r2SCAN meta-GGA gives NdTc2Si2 in I4/mmm (no spin) a formation energy per atom of -0.63 eV per atom.

GGA-PBE predicts that As in I4/mcm has a ρ of 5.82 g/cm³, a ΔE vs. competing phases of 238 meV per atom, an atomisation energy per atom of 2.73 eV per atom and a DOS at E<sub>F</sub> of 0.41 per eV per atom. Experimentally, As (R-3m) has a cohesive energy of 290 kJ/mol (standard atomisation enthalpy). Experimentally, As (gray, R-3m) has a density of 5.78 g/cm³ (298 K).

r²SCAN+rVV10 gives hexagonal Ba2AuN in No. 194 a calculated band-gap energy of 0.76 eV.

r2SCAN meta-GGA gives GdRe<sub>4</sub>GeSi in #38 a formation energy per atom of -0.39 eV per atom.

optB86b-vdW gives HgGaI<sub>4</sub> in #2 a total magnetic moment per atom of 0.00 μB/atom.

r²SCAN+rVV10 predicts that Li<sub>3</sub>InBr<sub>6</sub> in #15 has a volume per atom of 24.6 Å^3/atom.

r2SCAN meta-GGA gives PtBi<sub>2</sub> (platinum dibismuthide) in #58 a bulk modulus B<sub>0</sub> of 89 GPa.

r2SCAN meta-GGA gives Na<sub>3</sub>ScF<sub>6</sub> (sodium hexafluoroscandate) in #225 a volume per atom of 14.2 Å^3/atom. When Na3ScF6 (P21/c) is measured, the volume is 13.20 Å³/atom (diffraction).

HSE06 hybrid DFT gives TlAuTe<sub>4</sub> in #13 a calculated band-gap energy of 0.00 eV.

r²SCAN+rVV10 predicts that Cs<sub>2</sub>WMn<sub>2</sub>As<sub>4</sub> in #134 has a formation energy per atom of -0.44 eV per atom.

r2SCAN meta-GGA gives CsInSn<sub>2</sub>S<sub>6</sub> in #162 a volume per atom of 31.0 Å^3/atom.

GGA-PBE gives La<sub>3</sub>W<sub>2</sub>N<sub>7</sub> in #42 a formation energy per atom of -1.07 eV per atom.

r2SCAN meta-GGA gives Ca2U2N5 in Cmcm a formation energy per atom of -1.42 eV per atom.

r²SCAN+U fit to orders, Monte Carlo gives RaV<sub>2</sub>F<sub>6</sub> in #194 (transition: Néel) a T_N (fit to magnetic configurations) of 128 K.

Slack's formula on r²SCAN's elastic constants gives Cs<sub>2</sub>RbBiF<sub>6</sub> in #225 a Slack-model lattice thermal conductivity κ<sub>L</sub> at 300 K of 0.1 W/(m·K).

HSEsol gives SrAg2SnSe4 in I-42m (no spin) a calculated smallest direct band-gap energy E<sub>g</sub>,dir of 1.24 eV and a ρ of 5.86 g/cm³.